With r2SCAN+rVV10, we obtain for CoNi2P2S2Zn2 [P1] an E_form of -0.64 eV per atom.
Calculations on C2Mn2YZr [P-4m2] with r2SCAN+rVV10 yield a net magnetic moment μ of 0.00 μ_B/atom.
Calculations on Au2CrO6Pt [P2/m] with r2SCAN+U yield a maximum local magnetic moment of 2.13 Bohr magnetons, a μ_0M of 0.00 T, a magnitude of the spin polarization at the Fermi level of 0.00 % and an energy by which FM order is favored over the best competing order of -5 meV per magnetic atom.
With r²SCAN, we obtain for Mn3RhSi [P213] a shear elastic modulus of 72 GPa and an E-modulus of 182 GPa.
Calculations on Al4Co2Mn [R-3m] with r²SCAN yield an incompressibility of 145 GPa.
With PBEsol, we obtain for CoN2Y2 [I4/mmm] an E_form of -1.34 eV per atom.
Calculations on Ca4GeSi4O14·5H2O [P1] with r2SCAN+rVV10 yield a crystallographic density D_x of 2.98 g/cc, an energy relative to the most stable decomposition products of 50 meV atom⁻¹ and an atomisation energy per atom of 5.16 eV per atom.
With r2SCAN+rVV10, we obtain for CdSe2TeZn2 [Cc] a cell volume per atom of 26.1 Å^3/atom.
Calculations on Zn2Ga3Ge5 [P-3m1] with r²SCAN yield a cell volume per atom of 20.4 Å^3/atom.
With PBEsol, we obtain for AlCo8Si4 [R-3m] a crystallographic density D_x of 7.43 g/cc, an energy relative to the most stable decomposition products of 104 meV atom⁻¹ and a DOS at E_F of 0.63 per eV per atom.
With r2SCAN+rVV10, we obtain for GePt3Se5 [Cm] a crystallographic density D_x of 9.72 g/cc, an energy relative to the most stable decomposition products of 25 meV atom⁻¹, an atomisation energy per atom of 4.47 eV per atom and a DOS at E_F of 0.13 per eV per atom.
Calculations on Al2Co2Mn2Sn2Sr [P4mm] with r²SCAN yield an incompressibility of 70 GPa.
Calculations on Li3Te2 [P-3m1] with r²SCAN yield a crystallographic density D_x of 3.53 g/cc, an energy relative to the most stable decomposition products of 89 meV atom⁻¹ and an atomisation energy per atom of 2.84 eV per atom.
Calculations on CuGe3 [R-3m] with r²SCAN yield a cell volume per atom of 20.0 Å^3/atom.
With r2SCAN+rVV10, we obtain for BiO7RuTa [P21] a cell volume per atom of 12.9 Å^3/atom.
With r2SCAN+U, we obtain for orthorhombic CuGeO3 a calculated E_g (direct) of 2.79 eV. Experiment gives CuGeO3 (dehydrated dioptase type, R-3) a band gap of 3.47 eV (powder, 300 K, UV-VIS reflectance).